Formula, Space group, Case, Theory, Remark, Result, observed
hexagonal GdCu5, -, +1% strain applied along the [11-20] axis, PBEsol, -, volume 14.5 Å³/atom, unstrained GdCu5 (P6/mmm): volume = 14.96 Å³/atom (diffraction)
Ta3Nb3V2N8, P3m1, "uniaxial [11-20] strain of -3%, laterally clamped", PBEsol, -, density of states within about 0.4 eV of the Fermi energy 0.121 states/eV per atom; total energy per atom referenced to zero strain 19.55 meV atom⁻¹; uniaxial tensile stress (negative in compression) -21.10 GPa, -
PbF2, Fm-3m, "ε_biax = +3% in the (111) plane, all other strains zero", GW (G0W0@PBE), -, calculated band gap 6.16 eV, "unstrained PbF2 (cubic, Fm-3m): band gap = 5.0 eV"
TiRu3O8, Immm, +1.6% biaxial strain in the (001) plane, GFN1-xTB (tight binding), -, total energy per atom referenced to zero strain 6.233 meV atom⁻¹; average in-plane stress (σ_xx + σ_yy)/2 (tensile > 0) 5.671 GPa, -
Pb6C5Ge, R3, -, PET-MAD-S 1.6 (machine-learned potential), -, frequency of the lowest Γ-point optical mode (negative values denote imaginary frequencies) 50.27 cm-1, -
La2MoO6, I-42m, -, PBEsol, doubtful, m_h* (harmonic average over directions) 2.198 m_0, -
SiO2, C2221, +3% strain applied along the [001] axis, r²SCAN, -, volume 15.4 Å³/atom, unstrained SiO2 (C2221): volume = 15.08 Å³/atom (diffraction)
HfZrO4, P-4m2, -1.2% equibiaxial strain in (100), HSE06@PBE, -, calculated lowest direct bandgap 6.313 eV, -